Crystal  Space group  Case  experiment  Method  Remark  Result
perovskite rubidium manganese trifluoride  -  (001) in-plane biaxial strain of -3%  -  PBEsol  -  highest spin magnetic moment among all atomic sites 4.357 μ_B; mean in-plane stress σ∥ (positive = tensile) -4.665 GPa
CaMn4O8  R-3m  -  -  PBEsol  doubtful  highest spin magnetic moment among all atomic sites 2.121 μ_B
BaCr2Ta2O9  Cmc21  -  -  r2SCAN  -  highest spin magnetic moment among all atomic sites 2.930 μ_B
CuCrHfSe4  P2/m  +1% uniaxial strain parallel to [001]  -  PBEsol  -  highest spin magnetic moment among all atomic sites 2.812 μ_B; E_strain 0.424 meV/atom; uniaxial tensile stress (negative in compression) 0.740 GPa
Li2CoCl4  Cmmm  ε_biax = -4.5% in the (001) plane, all other strains zero  unstrained Li2CoCl4 (low temperature orthorhombic, Cmmm): ordered moment 2.19 μB (for Co, 3.5 K, neutron powder diffraction)  PBE  -  highest spin magnetic moment among all atomic sites 2.502 μ_B; E_strain 16.97 meV/atom; mean in-plane stress σ∥ (positive = tensile) -3.310 GPa
gadolinium hexaboride  Pm-3m  under 2.5 GPa  GdB6 (Pm-3m) at ambient pressure: ordered moment 6.9 μB (for Gd, neutron diffraction)  LDA  -  highest spin magnetic moment among all atomic sites 6.666 μ_B
InCrF5  Cmcm  -  -  r2SCAN  -  highest spin magnetic moment among all atomic sites 3.780 μ_B
MnCoAs  Pnma  -  -  PBE  -  highest spin magnetic moment among all atomic sites 3.050 μ_B
Gd3Ir6In5  Immm  -  -  PBE+U  -  highest spin magnetic moment among all atomic sites 6.920 μ_B
CaCuVF6  P-31c  -  -  r2SCAN  -  highest spin magnetic moment among all atomic sites 2.030 μ_B
MgGd2Pd2  P4/mbm  -  -  PBE+U  -  highest spin magnetic moment among all atomic sites 6.970 μ_B
Ta4CoPt6Ge2  Pbam  -  -  PBE  -  highest spin magnetic moment among all atomic sites 1.460 μ_B
Sr3IrMnO7  I4mm  -  -  PBE+U  -  highest spin magnetic moment among all atomic sites 3.450 μ_B
Ba2SrMn2O6  I4/mmm  -  -  PBE+U  -  highest spin magnetic moment among all atomic sites 3.910 μ_B
CoF2  P42/mnm  +2.25% shear strain between [100] and [001]  unstrained CoF2 (P42/mnm): ordered moment 2.57 μB (for Co, at a low temperature)  PBEsol  -  highest spin magnetic moment among all atomic sites 2.683 μ_B; E_strain 0.660 meV/atom; shear stress σs 0.837 GPa
MgCd3MnO6  R-3c  -  -  PBE+U  -  highest spin magnetic moment among all atomic sites 3.120 μ_B
vanadium dichloride  C2/m  -  -  HSE06  -  highest spin magnetic moment among all atomic sites 2.620 μ_B
Na3Li3NiO4  P63mc  -  -  r2SCAN  -  highest spin magnetic moment among all atomic sites 1.580 μ_B
NiTiO3  R3c  -  NiTiO3 (R-3): ordered moment 2.25 μB (powder, for Ni, neutron diffraction)  PBEsol  -  highest spin magnetic moment among all atomic sites 1.355 μ_B
BaSrIrO4  I4mm  -  -  LDA  doubtful  highest spin magnetic moment among all atomic sites 0.000 μ_B
Sr2CrAs2O9  P21/m  -  -  r2SCAN  -  highest spin magnetic moment among all atomic sites 2.160 μ_B
rhodochrosite (manganese(II) carbonate)  R-3c  -  ordered moment 5 μB (calcite, for Mn)  PBEsol  not the ground state  highest spin magnetic moment among all atomic sites 4.172 μ_B
monoclinic cupric fluoride  -  -3% uniaxial strain parallel to [001]  unstrained CuF2 (monoclinic distorted rutile, P21/c): ordered moment 0.75 μB (for Cu, neutron powder diffraction)  r2SCAN  not the ground state  highest spin magnetic moment among all atomic sites 0.786 μ_B
AuCrF4  P21/m  -  -  r2SCAN  -  highest spin magnetic moment among all atomic sites 2.960 μ_B
CsCoSi3O8  C2  -  -  PBE+U  -  highest spin magnetic moment among all atomic sites 3.080 μ_B
vanadyl molybdate  P4/n  -  ordered moment 0.41 μB (for V, 2 K, neutron powder diffraction)  r2SCAN  -  highest spin magnetic moment among all atomic sites 0.980 μ_B
rutile vanadium(IV) oxide  P42/mnm  collinear AFM, moments changing sign from one (101) plane to the next  -  LDA+U  -  highest spin magnetic moment among all atomic sites 0.945 μ_B
inverse spinel Co2SnO4  Imma  -  Co2SnO4 (alloy, Fd-3m): ordered moment 2.57 μB (for Co, 1.6 K, neutron powder diffraction)  HSE03  not the ground state  highest spin magnetic moment among all atomic sites 2.633 μ_B
KCrP2O7  C2  -  -  r2SCAN  -  highest spin magnetic moment among all atomic sites 2.869 μ_B
TaVO4  Cmmm  -  -  PBE  doubtful  highest spin magnetic moment among all atomic sites 1.755 μ_B
CGT  R-3  -  ordered moment 3 μB (layered van der Waals crystal, ferromagnetic, single crystal, for Cr, 10 K, magnetization)  TASK  -  highest spin magnetic moment among all atomic sites 3.299 μ_B
KMn2F7  Cmmm  -  -  PBE+U  -  highest spin magnetic moment among all atomic sites 3.850 μ_B